First-principles data

Crystal  Symmetry  Case  Method  Remark  Result  experiment
lead nickelate  R3c  -  r²SCAN+U  -  ΔE_f -1.1 eV atom⁻¹  -
BeOsB3  R3m  -  DFT (r2SCAN)  -  ΔE_f 0.1 eV atom⁻¹  -
PtScSi  P-62m  compare: structure  DFT (PBEsol)  -  volume V from the PBE functional revised for solids (PBEsol) 15.91 A^3/atom; formation energy calculated with the PBEsol functional -1.210 eV atom⁻¹  -
Zr2NiAs  Pmmn  -  DFT (r2SCAN)  -  net magnetic moment μ 0.0 Bohr magnetons per atom  -
Pt2NaIO8  C2/m  -  DFT (r2SCAN)  -  largest atom-resolved magnetic moment 0.10 μB; magnetisation μ_0M 0.03 T; Fermi-level spin polarization magnitude 34 %; min(E_non-FM) − E_FM 3 meV per magnetic atom  -
Ba2OTe  P4/nmm  -  hybrid DFT (HSE06)  -  calculated E_g 2.6 eV  band gap 2.93 eV (single crystal, optical absorption edge)
hexagonal cobalt(II) selenide  -  -  DFT (r2SCAN)  -  energy lowering from the most stable collinear to a non-collinear spin structure 17.7 meV per magnetic atom; energy gain of noncollinear order at fixed geometry 16.2 meV per magnetic atom; energy gain of noncoplanar order over the lowest coplanar or collinear state 0.0 meV per magnetic atom; E(trial's own order) − E(lowest order found, collinear or not) 17.7 meV per magnetic atom; energy of the FM state above the lowest magnetic order (collinear or noncollinear) 18 meV per magnetic atom  -
TmRbO2  R-3m  -  DFT (r2SCAN)  4f moments left out  net magnetic moment μ 0.0 Bohr magnetons per atom  -